{"compound": "hexagonal BP (boron monophosphide)", "space_group": "P63/mmc", "method": "r²SCAN+rVV10", "V/N [Å^3/atom]": 16.2, "measured": "BP (F-43m): volume 11.77 Å³/atom (diffraction)"}
{"compound": "cubic perovskite yttrium monoaluminate", "method": "TPSS", "V/N [Å^3/atom]": 10.1, "measured": "YAlO3 (P63/mmc): volume 12.34 Å³/atom (diffraction)"}
{"compound": "Pb2SnTiO6", "space_group": "P4mm", "method": "DFT (PBEsol)", "V/N [Å^3/atom]": 13.2}
{"compound": "ScAlN2", "space_group": "P4/mmm", "method": "vdW-DF-C09", "V/N [Å^3/atom]": 10.0}
{"compound": "orthorhombic CaCO3 (calcium carbonate)", "space_group": "Pnma", "system": "+1.6% biaxial strain in the (001) plane", "method": "PET-OMat-S (machine-learned potential)", "V/N [Å^3/atom]": 13.0, "measured": "unstrained CaCO3 (Pnma): volume 11.35 Å³/atom (diffraction)"}
{"compound": "rhombohedral Co2FP", "space_group": "R-3m", "method": "DFT (PBEsol)", "V/N [Å^3/atom]": 10.1}
{"compound": "PdTe2", "space_group": "Pa-3", "system": "at 3 GPa", "method": "DFT (PBEsol)", "V/N [Å^3/atom]": 23.2, "measured": "PdTe2 (P-3m1) at ambient pressure: volume 23.90 Å³/atom (113 K, diffraction)"}
{"compound": "trigonal Ga3InSSe3", "space_group": "P3m1", "system": "+2.4% biaxial strain in the (0001) plane", "method": "SevenNet-l3i5+D3(BJ) (machine-learned potential)", "V/N [Å^3/atom]": 25.8}
{"compound": "monoclinic Li4RuIrO6 (lithium ruthenium iridium oxide)", "space_group": "C2", "system": "+1.6% biaxial strain in the (010) plane", "method": "DFT (PBE)", "V/N [Å^3/atom]": 9.4}
{"compound": "TiW2TaSi4", "space_group": "Pmm2", "method": "r2SCAN meta-GGA", "V/N [Å^3/atom]": 15.1}
{"compound": "Mo6C5", "space_group": "C2/m", "system": "+2% uniaxial strain along [100]", "method": "DFT (PBEsol)", "V/N [Å^3/atom]": 11.1}
{"compound": "tetragonal LaYV2O6 (lanthanum yttrium vanadium oxide)", "space_group": "P4/mmm", "method": "DFT (PBE)", "V/N [Å^3/atom]": 11.6}